DFT results

CsP2RbZn2 in P-3m1, #164 was studied in r2SCAN, where its V/N equals 27.2 Å³ per atom.
GeSi2 in Imma was studied in rMS-RPBEl, where its V/N equals 21.2 Å³ per atom.
Ba2Cl3I in Cm, #8 was studied in rVV10, where its V/N equals 34.8 Å³ per atom.
2H-VSe2 in P63/mmc was studied in BEEF-vdW, where its V/N equals 22.4 Å³ per atom.
Within LDA, monoclinic gallium telluride in C2/m, #12 is found to have a V/N of 29.0 Å³ per atom. Measurements on it find a volume of 29.94 Å³/atom (diffraction).
Cu2Sb-type MnAlGe in P4/nmm (+2% biaxial strain in the (110) plane) was studied in rev-vdW-DF2, where its V/N equals 15.2 Å³ per atom. In experiments on unstrained MnAlGe (P4/nmm), the volume is 15.15 Å³/atom (diffraction).
Within rigid-ion Morse (force field), 2H-copper aluminum oxide in P6_3/mmc, #194 is found to have a V/N of 9.8 Å³ per atom. When it is measured, the volume is 9.99 Å³/atom (diffraction).
TiAs (titanium arsenide) in P-6m2, #187 ((0001) plane strained biaxially by -1%) was studied in HSE06, where its V/N equals 17.1 Å³ per atom.
Within PET-MAD-S 1.6+D3(BJ) (machine-learned potential), Se2F in C2/m is found to have a V/N of 19.2 Å³ per atom.
O4SSb4Te in Cmmm, #65 was studied in SevenNet-0 (machine-learned potential), where its V/N equals 17.8 Å³ per atom.
Al3GaInP6Sc in P3, #143 was studied in r2SCAN-L, where its V/N equals 22.1 Å³ per atom.
cubic perovskite lithium barium fluoride was studied in PBEsol, where its V/N equals 12.4 Å³ per atom.
Within LDA, Ba2S3Sr in Immm, #71 is found to have a V/N of 29.4 Å³ per atom.
SeOF2 (seleninyl fluoride) in P1, #1 was studied in MACE-MPA-0+D3(BJ) (machine-learned potential), where its V/N equals 17.7 Å³ per atom. When SeOF2 (Pca21) is measured, the volume is 16.44 Å³/atom (diffraction).
Within r2SCAN+D3(BJ)-ATM+SOC, InO2Ti4Zn in P-6m2, #187 is found to have a V/N of 13.4 Å³ per atom.
Sr2NiAgSi6 in Amm2 was studied in SG4, where its V/N equals 17.9 Å³ per atom.
zinc-blende gallium bismuthide in F-43m, #216 was studied in mBEEF, where its V/N equals 31.9 Å³ per atom.
Within LDA, PdS3Si in C2/m, #12 (-1.5% strain applied along the [010] axis) is found to have a V/N of 19.2 Å³ per atom.
Within LDA, ScSe (scandium monoselenide) in P6_3/mmc, #194 is found to have a V/N of 19.2 Å³ per atom. Measurements on ScSe (Fm-3m) find a volume of 20.09 Å³/atom (diffraction).
Sr4Te3 in R-3m, #166 (+2% strain applied along the [11-20] axis) was studied in PET-MAD-S 1.6 (machine-learned potential), where its V/N equals 42.3 Å³ per atom.
In2Ga2PSb3 in P3m1 was studied in r2SCAN, where its V/N equals 29.6 Å³ per atom.
As3BiGa4 in P-43m, #215 was studied in GFN1-xTB (tight binding), where its V/N equals 27.3 Å³ per atom.
Within PBEsol, GeO4Si in P1, #1 (external pressure of 2 GPa) is found to have a V/N of 12.3 Å³ per atom.
In2La5N2Ti in I4/mmm, #139 was studied in PBEsol, where its V/N equals 23.8 Å³ per atom.
Within r2SCAN, NaPPtS4 in I4/mcm, #140 is found to have a V/N of 23.8 Å³ per atom.
Within LDA, zinc-blende magnesium selenide ((110) plane strained biaxially by +3%) is found to have a V/N of 26.1 Å³ per atom.
YbHgSn in P63mc was studied in PBEsol, where its V/N equals 24.8 Å³ per atom.
Within HSE06, HfPb2 in P4/nmm, #129 is found to have a V/N of 26.0 Å³ per atom.
Ga3NiSc3Si2 in P-62m, #189 was studied in PBEsol, where its V/N equals 15.9 Å³ per atom.
Within SevenNet-l3i5 (machine-learned potential), Br6CdTi in R-3, #148 is found to have a V/N of 30.1 Å³ per atom.
SnSi7 in P3m1 (+3.6% biaxial strain in the (0001) plane) was studied in MS-B86bl, where its V/N equals 23.3 Å³ per atom.
Within r2SCAN, Ti2TaW3 in P3m1 is found to have a V/N of 16.3 Å³ per atom.